Crystal; Symmetry; Case; Method; Remark; Result; lab value
Ti2TaMoRh2; P4mm; -; PET-OMat-S (machine-learned potential); without LO-TO splitting; highest phonon wavenumber at q = 0 (without LO–TO splitting) 244 cm-1; -
trigonal Hf3SSeTe4; P3m1; (0001)-plane biaxial strain: -1.6%; r2SCAN+D3(BJ); -; out-of-plane strain normal to (0001) 0.868 %; -
monoclinic Hf5BiN4; C2/m; at the lattice parameters of ScHf5N4; DFT (PBEsol); -; density of states within about 0.2 eV of the Fermi energy 0.425 states/eV per atom; -
cubic vanadium; Pm-3n; -; OFR2; -; calculated energy band gap 0.00 eV; V (Im-3m): band gap = 0 eV (a metal, no gap)
GaB3N2P2; -; atomically thin sheet, εyy = +2%, other strain components zero, y in-plane and ⊥ shortest lattice vector; DFT (LDA); -; calculated direct band gap 2.053 eV; -
PbGeSi4N8; I-4; -; BEEF-vdW; -; "hole effective mass mh* harmonically averaged over directions 1.589 mₑ; Hill shear modulus 105.0 GPa; Hill Young's modulus EH 267.8 GPa; elastic modulus C11 304.8 GPa; elastic modulus C12 149.5 GPa"; -
cubic Ga4Mn; Im-3m; applied [110]–[001] shear of +3%; DFT (r2SCAN); not the ground state; "mean nearest-neighbour distance 2.395 Å; shortest Ga–neighbor distance in the first coordination shell 2.368 Å; largest Ga–ligand distance in the first coordination shell 2.436 Å"; -
hexagonal AuCaP; P63/mmc; -; SCAN; -; V/N 20.4 Å^3/atom; volume = 20.47 Å³/atom (diffraction)
trigonal SnTaHfTe6; P3m1; ε_[1-100] = -3%, uniaxial; rev-vdW-DF2; -; V/N 29.2 Å^3/atom; -
Ga3BAs4; Cm; -; DFT (r2SCAN); -; V/N 20.3 Å^3/atom; -
FeSn2TaO8; Immm; -; HSEsol; not the ground state; net magnetic moment μ 0.42 μB/atom; -
trigonal MoNb4Si3C8; P3m1; (0001)-plane biaxial strain: +0.8%; SOGGA; doubtful: the average over energy may be far from the value at the Fermi level itself, and can even change the other way; density of states within about 0.4 eV of the Fermi energy 0.462 states/eV per atom; -
cubic KCs2SbF6; Fm-3m; -; LAK; -; "strong-absorption onset (α = 10 μm⁻¹) 4.661 eV; reflectivity at 589 nm 5.924 %; optical constant n at 589 nm 1.643; k at 589 nm 0.000; optical constant n at 193 nm 1.488; k at 193 nm 0.007"; -
orthorhombic indium(I) bromide; Cmcm; (010)-plane biaxial strain: -4.5%; DFT (r2SCAN); -; "strain energy 15.98 meV per atom; ⟨σ∥⟩ (tension positive) -1.761 GPa"; -
tetragonal SnZnNa2Se4; I-42m; at p = 2 GPa; hybrid DFT (HSE06); -; "calculated direct band gap 2.783 eV; hole effective mass mh* harmonically averaged over directions 0.581 mₑ"; -
rhombohedral Hg2Zn2SSe3; R3m; -; PBE0; -; calculated energy band gap 1.31 eV; -
trigonal In2Au2Sb; P-3m1; -; DFT (PBEsol); doubtful; density of states within about 0.2 eV of the Fermi energy 0.387 states/eV per atom; -
monoclinic Ga6Al2P2Sb5As; Cm; -; PET-OMAD-S (machine-learned potential); -; lowest q = 0 optical phonon frequency ν_opt (minus sign if imaginary) 41.81 cm-1; -
monoclinic HgK2Se2; C2/m; -; PET-OMat-S (machine-learned potential); without LO-TO splitting; highest phonon wavenumber at q = 0 (without LO–TO splitting) 247 cm-1; -
monoclinic ordered GaTe0.25S0.75; C2/m; P1-ordered, unlike-pair fraction 44%; rev-vdW-DF2; -; V/N 24.2 Å^3/atom; -
monoclinic C28H16N2; C2/c; at p = 4.5 GPa; PET-MAD-S 1.6+D3(BJ) (machine-learned potential); -; V/N 8.3 Å^3/atom; C28H16N2 (C2/c) at ambient pressure: volume = 10.38 Å³/atom (190 K, diffraction)
NiAs-type scandium monotelluride; -; (10-10) biaxial strain, ε∥ = -1.5%, ε⊥ = 0; DFT (r2SCAN); -; "density of states within about 0.2 eV of the Fermi energy 0.748 states/eV per atom; strain energy 6.398 meV per atom; ⟨σ∥⟩ (tension positive) -2.644 GPa"; -
orthorhombic InCoV2; Immm; -; RPA@r2SCAN; -; formation enthalpy 0.04 eV atom⁻¹; -
cubic HfAg3NaTe4; P-43m; -; DFT (r2SCAN); -; lowest q = 0 optical phonon frequency ν_opt (minus sign if imaginary) 31.94 cm-1; -